Simulation summary

Compound	Symmetry	Case	Theory	Remark	Result	experiment
GeSi3C3Sn	Pm	-	rSCAN	doubtful: it includes the strain energy of another functional's geometry	ΔH$_{f}$ 0.24 eV atom⁻¹	-
Ni$_{2}$CoInSb	P3m1	-	MACE-MPA-0 (machine-learned potential)	-	minimum optical phonon frequency ω$_{min}$ at the Γ point (imaginary modes negative) 70.43 cm-1	-
α-aluminum oxide	-	under biaxial strain of -2.4% in the (0001) plane	PBE	-	minimum optical phonon frequency ω$_{min}$ at the Γ point (imaginary modes negative) 299.9 cm-1; ε$_{∞}$ (isotropic average) 3.212	unstrained Al2O3 (R-3c): electronic permittivity = 3.1 (single crystal, 300 K)
InScSTe2	-	sheet, -1% biaxial strain in its plane	PBEsol	doubtful	CBM depth below vacuum 4.64 eV	-
Pd$_{3}$PtSe$_{4}$S$_{4}$	P-1	under biaxial strain of +3% in the (001) plane	HSE06	-	computed band gap E$_{g}$ 0.00 eV	-
CaPbZr$_{2}$S$_{6}$	Pmm2	-	r²SCAN	doubtful: it relaxed to a cell whose proportions differ from the given one's by over 8%	computed smallest direct gap 1.870 eV	-
LiMg$_{2}$Ge	Fm-3m	lattice fixed to that of LiAg$_{2}$Ge	PBE	-	average distance from each atom to its closest neighbor 2.785 Å; Mg-site bond length averaged over the 8 nearest neighbours 2.785 Å	-
AlB$_{3}$N$_{3}$P	Pmm2	-	PBE+D3(BJ)	-	DOS within ~0.2 eV of E$_{F}$ 0.216 states/eV per atom	-
tungsten disulfide	-	isolated sheet	PBE	-	CBM depth below vacuum 3.89 eV	-
SrTiO3	P4/mbm	-0.8% biaxial strain in the (110) plane	PET-OMAD-S+D3(BJ) (machine-learned potential)	-	atomic volume 11.4 Å³/atom	unstrained SrTiO3 (Pm-3m): volume = 11.91 Å³/atom (diffraction)
Fe2CoPt	Cmcm	+3% shear strain between [010] and [100]	LDA	-	DOS within ~0.2 eV of E$_{F}$ 0.874 states/eV per atom; spin polarization around the Fermi energy -45.85 %; max. atomic spin moment m$_{s}$ 2.685 Bohr magnetons	-
triniobium tin	P6$_{3}$/mmc	-	PBEsol	-	atomic volume 18.3 Å³/atom	Nb3Sn (Pm-3n): volume = 18.64 Å³/atom (diffraction)
Cu$_{3}$TaTe$_{3}$Se	R3m	-	r2SCAN0	-	computed band gap E$_{g}$ 2.51 eV	-
Fe2NO5	I41/amd	-	PBEsol	-	DOS within ~0.4 eV of E$_{F}$ 0.221 states/eV per atom; max. atomic spin moment m$_{s}$ 3.561 Bohr magnetons	-
Ta$_{2}$Al$_{3}$C$_{4}$	P6$_{3}$/mmc	-	r²SCAN	-	ΔH$_{f}$ -0.41 eV atom⁻¹	-
WSSe	P3m1	-	PBE+D3(BJ)	-	theoretical density 8.778 g/cc; average distance from each atom to its closest neighbor 2.462 Å; unit cell dimension a 3.215 Å; unit-cell parameter c 24.92 Å; W-site bond length averaged over the 6 nearest neighbours 2.472 Å	-
SnSiO$_{4}$	Cmmm	under biaxial strain of -3% in the (001) plane	PBE	without LO-TO splitting	top zone-centre optical mode 863 cm-1	-
Ag5AsBr2	No. 166	-	r²SCAN	doubtful: it includes the strain energy of another functional's geometry	ΔH$_{f}$ -0.10 eV atom⁻¹	-
PbGe	F-43m	-	PBEsol	-	atomic volume 32.0 Å³/atom	-
ScAl$_{3}$N$_{4}$	Pmm2	-	PET-MAD-S 1.6 (machine-learned potential)	-	atomic volume 11.4 Å³/atom	-
GaAlO3	R3	+1.5% biaxial strain in the (0001) plane	PBE	-	computed smallest direct gap 3.345 eV	GaAlO3 (alloy, R-3c): band gap = 6.45 eV (film, XPS energy-loss onset)
Si$_{3}$C$_{5}$	P-43m	under biaxial strain of -0.75% in the (001) plane	HSE06@PBE	-	computed smallest direct gap 2.261 eV	-
GeSb$_{2}$SeTe$_{3}$	Imm2	-	PBEsol	-	unit cell dimension a 5.888 Å; cell parameter along the b axis 5.950 Å; unit-cell parameter c 11.92 Å; theoretical density 6.187 g/cc; average distance from each atom to its closest neighbor 2.779 Å	-
Hf$_{3}$Se$_{2}$S$_{4}$	P-1	-	WC	-	hole eff. mass (directional harmonic avg.) 0.702 mₑ	-
In$_{3}$GaSe$_{3}$S	P3m1	4 GPa	r2SCAN+D3(BJ)	-	relative volume variation -9.475 %	-
FeMnCuNi	Pmmm	-	MACE-MPA-0 (machine-learned potential)	not the ground state	atomic volume 12.0 Å³/atom	-
RbNaH$_{2}$O$_{2}$	Pm	-	SevenNet-0 (machine-learned potential)	without LO-TO splitting	top zone-centre optical mode 3774 cm-1	-
magnesium metastannate	R3m	under biaxial strain of -2% in the (0001) plane	rev-vdW-DF2	doubtful: the gap is so narrow that the bands may be crossed or inverted	computed smallest direct gap 0.237 eV	-
PdNi$_{3}$	P4/mmm	-	SCAN	-	DOS within ~0.2 eV of E$_{F}$ 1.179 states/eV per atom; Fermi-surface average of v$_{F}$ 3.023 10⁵ m/s; spin polarization around the Fermi energy -72.18 %; max. atomic spin moment m$_{s}$ 0.796 Bohr magnetons	-
LiHgCrF$_{6}$	P-31c	-	r²SCAN	-	max. atomic spin moment m$_{s}$ 2.860 Bohr magnetons	-
K2CdF2Cl2	P4/mmm	-	rev-vdW-DF2	-	hole eff. mass (directional harmonic avg.) 1.158 mₑ	-
Sc$_{4}$GeO$_{8}$	C2/m	-	PBE	-	theoretical density 3.942 g/cc; average distance from each atom to its closest neighbor 1.990 Å; unit cell dimension a 12.27 Å; cell parameter along the b axis 3.124 Å; unit-cell parameter c 10.03 Å; conventional unit cell angle β 123.5 degrees	-